Calculated properties

Q: What does LAK give for CaCu2GeSe4 in I-42m, #121?
A: The average electron effective mass is 0.22 mₑ.

Q: What does GW (G0W0 from r2SCAN) give for hexagonal boron nitride (applied [11-20]–[0001] shear of +3.6%) (remark: doubtful: the step to a band edge, which was taken from another method's bands, may not hold here)?
A: The computed minimum vertical band gap is 6.489 eV.
When BN (hexagonal (layered), P63/mmc) is measured, the smallest direct gap is 6.42 eV (film, 300 K, photocurrent excitation spectroscopy).